Simulation summary

InAl₃N₄ (#156), at 16 GPa / MS2 / calculated band gap: 1.7 eV
MgZn2N2 (P-3m1) / vdW-DF3-opt1 / calculated band gap: 0.3 eV
Ba2CdBiAs (Cmc21) / DFT (PBEsol) / calculated band gap: 0.0 eV
Pd₂Cu (#139), on the lattice of Au2Cu / DFT (r2SCAN) / calculated band gap: 0.0 eV
GaBNSb (P3m1) / DFT-LDA / calculated band gap: 0.0 eV
spinel CdAl₂O₄, +3% shear strain between [110] and [001] / hybrid DFT (HSE06) / calculated band gap: 4.3 eV
CsTaOBr3Cl (P1) / hybrid DFT (HSE06) / calculated band gap: 3.5 eV
AgAlSeTe (#9) / r2SCAN+SOC / calculated band gap: 1.6 eV
ScZrGe2As2 (P4mm) / HSE12s / calculated band gap: 0.0 eV
K₃F₂Br (#71), +3% uniaxial strain along [100] / hybrid DFT (HSE06) / calculated band gap: 5.8 eV
NaLiZnSnSe₄ (#7), on the lattice of NaLiZnGeSe4 / hybrid DFT (HSE06) / calculated band gap: 2.6 eV
MgSn₃Se₄ (#65) / MS2 / calculated band gap: 0.0 eV
Bi₂Te₂S (#12) / DD-RSH-CAM / calculated band gap: 0.6 eV; vs expt.: Bi2Te2S (R-3m): band gap 0.22 eV (polycrystal, from the Seebeck coefficient against temperature)
Pb₅S₃Se₂ (#166), -3% uniaxial strain along [0001] / BEEF-vdW / calculated band gap: 0.4 eV
FeNi₃B₂ (#42) / hybrid DFT (HSE06) (remark: not the ground state) / calculated band gap: 0.0 eV
Cs₂AsBr₅ (#107) / hybrid DFT (HSE06) / calculated band gap: 3.4 eV
SnWMoS₆ (#8), +2% uniaxial strain along [010], other dimensions held / r2SCAN+D3(BJ) / calculated band gap: 0.5 eV
As₄S₅ (#11) / r2SCAN+D3(BJ) / calculated band gap: 2.0 eV
Cs₂Be₂Br₃Cl₃ (#1) / AM05 / calculated band gap: 5.1 eV
CuInSn (#131) / DFT-LDA / calculated band gap: 0.0 eV
Rb4MgP2 (R-3m), on the lattice of Rb4CdP2 / HSEsol / calculated band gap: 1.0 eV
NaAgGa2S2Te2 (C2) / hybrid DFT (HSE06) / calculated band gap: 2.2 eV
Ga₅PAs₃Sb (#44) / hybrid DFT (HSE06) / calculated band gap: 1.2 eV
Mg₂La₂Au₂Si₃Ge (#5) / hybrid DFT (HSE06) / calculated band gap: 0.0 eV
Ag5BrI4 (I4/mmm) / DSH+SOC / calculated band gap: 2.3 eV
TeS₂ (#5), at 3 GPa / rev-vdW-DF2 / calculated band gap: 0.6 eV
Cs₂Al₂P₂S (#12), +1% biaxial strain in the (001) plane / SCAN / calculated band gap: 2.2 eV
Ti₂N₂Se (#164), on the lattice of Zr2N2Se / hybrid DFT (HSE06) / calculated band gap: 0.0 eV
ZnCu (P-6m2) / SCAN / calculated band gap: 0.0 eV; vs expt.: ZnCu (Pm-3m): band gap 0 eV (metallic, no gap)
In₂ZrCl₆ (#164) / SCAN / calculated band gap: 2.9 eV
SrGe₄Se₂S₃ (#71) / DFT (r2SCAN) / calculated band gap: 0.7 eV
HfZr₂RuN₄ (#139) / hybrid DFT (HSE06) / calculated band gap: 0.0 eV